First-principles data

K2Li2ThO4 [C2/m], -1.5% biaxial strain in the (001) plane; r²SCAN; volume per atom 16 A^3/atom
2H-AlCuO2 [No. 194]; LDA; volume per atom 10 A^3/atom; vs measured: volume = 9.99 Å³/atom (diffraction)
trigonal Rb4Se3S [No. 156]; PBE0; volume per atom 38 A^3/atom
Cs2H2FCl3 [Fmm2], -1.2% uniaxial strain along [100]; PET-OMat-S (machine-learned potential); volume per atom 29 A^3/atom
orthorhombic HfCaO3 [No. 74]; HSE06; volume per atom 13 A^3/atom
trigonal CuLaMgP2 [No. 156], under biaxial strain of -1.6% in the (11-20) plane; r²SCAN+SOC; volume per atom 20 A^3/atom
monoclinic Zn7SeS5Te [No. 8]; r²SCAN+D3(BJ)-ATM; volume per atom 21 A^3/atom
SnGe2Pb2 [Cm]; LDA; volume per atom 30 A^3/atom
BaIrNiZn [R3m]; PBEsol; volume per atom 21 A^3/atom
Ba3OS2 [P-3m1], +1.6% uniaxial strain along [1-100]; r²SCAN; volume per atom 29 A^3/atom
AgF2 [P21/c], +0.5% biaxial strain in the (001) plane; r²SCAN; volume per atom 15 A^3/atom; vs measured: unstrained AgF2 (Pbca): volume = 13.59 Å³/atom (diffraction)
rhombohedral AlScN2 [No. 160]; BEEF-vdW; volume per atom 13 A^3/atom